formula & symmetry & case & measured & theory & remark & net magnetic moment [μB/atom] \\
\hline
Pb2RuTaO6 & P4/mmm & - & - & WC & - & 0.1 \\
LiLa2OsO6 & P21/c & - & - & DFT-PBEsol & - & 0.3 \\
MnPd2 & Fmmm & - & - & PBEsol+SOC & - & 0.0 \\
MnIrO4 & P2/m & +2% biaxial strain in the (100) plane, other dimensions held & - & rVV10 & - & 0.4 \\
Pt4NiCu5 & P4/mmm & +2% isotropic strain within the (001) plane & - & DFT-r2SCAN & - & 0.1 \\
Mn2CoGe & P4/mmm & - & Mn2CoGe (F-43m): saturation moment per atom = 0.7475 μB (polycrystal, 5 K, SQUID) & rVV10 & - & 1.3 \\
AlB2-type MnB2 & P6/mmm & - & saturation moment per atom = 0.0833 μB (AlB2 type, bulk magnetic measurements) & HSE12s & not the ground state & 1.3 \\
MnFe2SiGe & Pm & - & - & DFT-r2SCAN & - & 1.5 \\
Mn4FePtNi4 & P4mm & biaxially strained by +1.6% in the (001) plane, cell otherwise fixed & - & HISS & - & 2.4 \\
Cr3FeCo4 & I4/mmm & +1.5% isotropic strain within the (001) plane & - & DFT-r2SCAN & doubtful & 0.0 \\
Cu2MnTiS4 & Fmm2 & - & - & DFT-PBEsol & - & 0.0 \\
U2RuGa8 & P4/mmm & +1.6% [001] uniaxial strain & - & mBEEF & not the ground state; doubtful & 0.4 \\